Computed values

formula & space group & functional & result & measured \\
\hline
CsAuZn2 & R3m & r2SCAN+rVV10 & volume per atom 28.6 Å^3/atom & - \\
orthorhombic AlLiSi2N4 & Cmc21 & r²SCAN & volume per atom 9.6 Å^3/atom & - \\
scheelite-type BaWO4 & I41/a & r2SCAN, of the electrons alone, at long wavelengths & n 1.807; birefringence Δn 0.000 & refractive index = 1.84 (tetragonal, at 1064 nm) \\
orthorhombic barium bromide & Pca21 & r²SCAN & magnetization M 0.00 μB/atom & - \\
cubic PtCaSi & P213 & r²SCAN & mass density 6.85 g/cm3; energy relative to competing phases -34 meV/atom; cohesion energy 5.22 eV/atom; Fermi-level density of states 0.18 per eV per atom & - \\
cubic potassium fluoroborate & F-43m & r2SCAN+rVV10 & E_f -3.22 eV/atom & KBF4 (Pnma): formation enthalpy = -1882 kJ/mol (298.15 K, National Bureau of Standards critical evaluation of thermochemical measurements) \\
rhombohedral CsTaP2O8 & R-3 & GW (G0W0@r2SCAN) & calculated band gap 6.80 eV & - \\
rocksalt sodium fluoride & Fm-3m & r²SCAN & mass density 2.88 g/cm3; cohesion energy 3.93 eV/atom & density = 2.79 g/cm³ (cubic, single crystal, 298 K), cohesive energy = 761 kJ/mol (heats of formation) \\
LuIrC & P4/mmm & r2SCAN+rVV10 & E_f -0.57 eV/atom & - \\
Na4AuPbSb & R3m & r²SCAN & mass density 5.53 g/cm3; cohesion energy 2.22 eV/atom; Fermi-level density of states 0.389 per eV per atom & - \\
monoclinic NbO3CN & Cm & r2SCAN, of the electrons alone & n 1.952; birefringence Δn 0.342 & - \\
orthorhombic PdBr2F & Immm & HSE06+D3 & volume per atom 21.2 Å^3/atom & - \\
tetragonal sodium iron arsenide & P4/nmm & r²SCAN & calculated band gap 0.46 eV & - \\
orthorhombic bismuth trichloride & Pnma & r²SCAN & mass density 4.72 g/cm3; cohesion energy 2.68 eV/atom & BiCl3 (Pna21): density = 4.75 g/cm³ (given as specific gravity); BiCl3 (phase not stated): cohesive energy = 2.47 eV per atom (heats of formation) \\
monoclinic MoCdSr2O6 & C2/m & r²SCAN & magnetization M 0.00 μB/atom & - \\
orthorhombic KRbS & Pnma & r2SCAN+rVV10 & mass density 2.74 g/cm3; energy relative to competing phases -22 meV/atom; cohesion energy 2.88 eV/atom & - \\